Within HSE06+BSE, wurtzite BeO is found to have a binding energy of the lowest direct exciton of 0.714 eV, an energy of the lowest bright exciton of 8.924 eV and a refractive index at 589 nm with excitons of 1.771. Experimentally, it has an exciton binding energy of 175 meV (wurtzite) and a refractive index of 1.719 (bromellite (wurtzite type), at 589 nm). tantalum oxide (Ta₂O₅) [Cmmm, orthorhombic] (at 6 GPa) was studied in HSE06+BSE, where its binding energy of the lowest direct exciton equals 0.511 eV and its refractive index at 589 nm with excitons equals 2.355. When Ta2O5 (phase not stated) at ambient pressure is measured, the refractive index is 2.24 (single crystal, at 514.5 nm). 3R-AlCuO₂ was studied in HSE06+BSE, where its binding energy of the lowest direct exciton equals 0.580 eV, its energy of the lowest bright exciton equals 3.606 eV and its refractive index at 589 nm with excitons equals 2.464. Within HSE06+BSE, wolframite-type InO₄Ta (+0.5% uniaxial strain along [010]) is found to have a binding energy of the lowest direct exciton of 0.536 eV, an energy of the lowest bright exciton of 5.033 eV and a refractive index at 589 nm with excitons of 2.232. cristobalite-type BO₄P [I4̄, tetragonal] (at 12 GPa) was studied in HSE06+BSE, where its binding energy of the lowest direct exciton equals 1.551 eV, its energy of the lowest bright exciton equals 9.229 eV and its refractive index at 589 nm with excitons equals 1.704. In experiments on BO4P (high-cristobalite type, I-4) at ambient pressure, the refractive index is 1.597 (at 589 nm, mean index). AsNa₂O₈PSr₂ [Amm2, orthorhombic] was studied in HSE06+BSE, where its binding energy of the lowest direct exciton equals 1.381 eV, its energy of the lowest bright exciton equals 4.413 eV and its refractive index at 589 nm with excitons equals 1.714. NaLiTiTeO6 [R3] was studied in G0W0+BSE, where its binding energy of the lowest direct exciton equals 1.000 eV, its energy of the lowest bright exciton equals 4.776 eV and its refractive index at 589 nm with excitons equals 1.948. barium titanium oxide (Ba₃Ti₂O₇) [Fmm2, orthorhombic] (at 7.5 GPa) was studied in HSE06+BSE, where its binding energy of the lowest direct exciton equals 0.438 eV, its energy of the lowest bright exciton equals 3.038 eV and its refractive index at 589 nm with excitons equals 2.366. strontium lead fluoride (SrPb₂F₆) [Immm, orthorhombic] was studied in HSE06+BSE, where its binding energy of the lowest direct exciton equals 1.021 eV, its energy of the lowest bright exciton equals 5.181 eV and its refractive index at 589 nm with excitons equals 1.877. cubic CaF₆Zr was studied in HSE06+BSE, where its binding energy of the lowest direct exciton equals 3.725 eV, its energy of the lowest bright exciton equals 6.349 eV and its refractive index at 589 nm with excitons equals 1.464. cesium lithium indium chloride (Cs₂LiInCl₆) [P3̄m1, trigonal] was studied in HSE06+BSE, where its binding energy of the lowest direct exciton equals 1.278 eV, its energy of the lowest bright exciton equals 4.156 eV and its refractive index at 589 nm with excitons equals 1.837. Within G0W0+BSE, magnesium scandium aluminum oxide (Mg₂Sc₃AlO₈) [R3̄m, rhombohedral] is found to have a binding energy of the lowest direct exciton of 0.874 eV, an energy of the lowest bright exciton of 5.939 eV and a refractive index at 589 nm with excitons of 1.921. SiGe3O8 [P1] was studied in HSE06+BSE, where its binding energy of the lowest direct exciton equals 1.190 eV, its energy of the lowest bright exciton equals 4.824 eV and its refractive index at 589 nm with excitons equals 1.672. rubidium calcium magnesium fluoride (Rb₂CaMgF₆) [Fm3̄m, cubic] (at 4.5 GPa) was studied in HSE06+BSE, where its binding energy of the lowest direct exciton equals 1.371 eV and its refractive index at 589 nm with excitons equals 1.528. cesium niobium oxide (CsNbO₃) [P4mm, tetragonal] was studied in evGW0+BSE, where its binding energy of the lowest direct exciton equals 0.474 eV and its refractive index at 589 nm with excitons equals 2.031. O₂Se [Ama2, orthorhombic] was studied in HSE06+BSE, where its binding energy of the lowest direct exciton equals 1.171 eV, its energy of the lowest bright exciton equals 4.086 eV and its refractive index at 589 nm with excitons equals 2.211. When O2Se (P42/mbc) is measured, the refractive index is 1.76 (at 589 nm). SrZn2F6 [P-31m] (+1% uniaxial strain along [1-100]) was studied in HSE06+BSE, where its binding energy of the lowest direct exciton equals 1.748 eV, its energy of the lowest bright exciton equals 5.945 eV and its refractive index at 589 nm with excitons equals 1.522. Within HSE06+BSE, rock-salt CaO (-3% uniaxial strain along [110]) is found to have a binding energy of the lowest direct exciton of 0.462 eV, an energy of the lowest bright exciton of 5.063 eV and a refractive index at 589 nm with excitons of 2.012. Experiment gives unstrained CaO (Fm-3m) a refractive index of 1.838 (free lime in clinker). Within HSE06+BSE, Cl₃Cs₂FH₂ [Fmm2, orthorhombic] (+2.4% uniaxial strain along [100]) is found to have a binding energy of the lowest direct exciton of 1.022 eV, an energy of the lowest bright exciton of 5.038 eV and a refractive index at 589 nm with excitons of 1.681. Within G0W0+BSE, Cl₆GeRbSc [P312, trigonal] (-2.25% biaxial strain in the (10-10) plane) is found to have a binding energy of the lowest direct exciton of 1.273 eV, an energy of the lowest bright exciton of 4.501 eV and a refractive index at 589 nm with excitons of 1.859. Within HSE06+BSE, wolframite-type MgO₄W [P2/c, monoclinic] (+2.25% shear strain between [100] and [010]) is found to have a binding energy of the lowest direct exciton of 1.076 eV, an energy of the lowest bright exciton of 4.034 eV and a refractive index at 589 nm with excitons of 2.194. Experimentally, unstrained MgO4W (P2/c) has a refractive index of 2.2027 (at 633 nm, greatest principal value, prism coupler). Within HSE06+BSE, rubidium magnesium thallium fluoride (RbMgTlF₄) [I4mm, tetragonal] (+1.2% biaxial strain in the (001) plane) is found to have a binding energy of the lowest direct exciton of 1.010 eV, an energy of the lowest bright exciton of 4.428 eV and a refractive index at 589 nm with excitons of 1.800. alpha-quartz SiO2 [P3221] (-1% biaxial strain in the (0001) plane) was studied in HSE06+BSE, where its binding energy of the lowest direct exciton equals 1.208 eV and its refractive index at 589 nm with excitons equals 1.645. In the lab, unstrained SiO2 (quartz, P3121) shows a refractive index of 1.553 (at 589.3 nm, 293 K). In the lab, unstrained SiO2 (α-quartz, P3121) shows an exciton binding energy of 0.6 eV (single crystal, approximate, absorption edge minus first exciton peak). Within HSE06+BSE, Ba3SrNb2O9 [P-3m1] (-3% biaxial strain in the (10-10) plane) is found to have a binding energy of the lowest direct exciton of 0.647 eV and a refractive index at 589 nm with excitons of 2.215. F₆RbSb [Fm3̄m, cubic] (on the lattice of CsSbF6) was studied in HSE06+BSE, where its binding energy of the lowest direct exciton equals 4.775 eV, its energy of the lowest bright exciton equals 4.080 eV and its refractive index at 589 nm with excitons equals 1.323. Within HSE06+BSE, double perovskite Ba₂O₆ScTa [Fm3̄m, cubic] is found to have a binding energy of the lowest direct exciton of 0.606 eV and a refractive index at 589 nm with excitons of 2.204. sodium lutetium bromide (Na₃LuBr₆) [R3, rhombohedral] was studied in HSE06+BSE (remark: doubtful), where its binding energy of the lowest direct exciton equals 1.096 eV, its energy of the lowest bright exciton equals 4.632 eV and its refractive index at 589 nm with excitons equals 1.929. vacancy-ordered double perovskite Cl₆Rb₂Sn (+2% uniaxial strain along [001], other dimensions held) was studied in G0W0+BSE, where its binding energy of the lowest direct exciton equals 1.423 eV and its refractive index at 589 nm with excitons equals 1.687. In experiments on unstrained Cl6Rb2Sn (Fm-3m), the refractive index is 1.658 (at 589 nm). Within HSE06+BSE, RbAgSnCl6 [P312] (on the lattice of CsAgSnCl6) is found to have a binding energy of the lowest direct exciton of 1.581 eV. Within HSE06+BSE, GeHfO₈Ti₂ [Cmmm, orthorhombic] is found to have a binding energy of the lowest direct exciton of 0.513 eV and a refractive index at 589 nm with excitons of 2.363. Within HSE06+BSE, NaScTi2O6 [R3] is found to have a binding energy of the lowest direct exciton of 0.937 eV, an energy of the lowest bright exciton of 4.093 eV and a refractive index at 589 nm with excitons of 2.344. sodium thallium indium chloride (Na₂TlInCl₄) [P2/m, monoclinic] (on the lattice of Na2TlInBr4) was studied in HSE06+BSE, where its binding energy of the lowest direct exciton equals 1.091 eV, its energy of the lowest bright exciton equals 3.033 eV and its refractive index at 589 nm with excitons equals 2.120.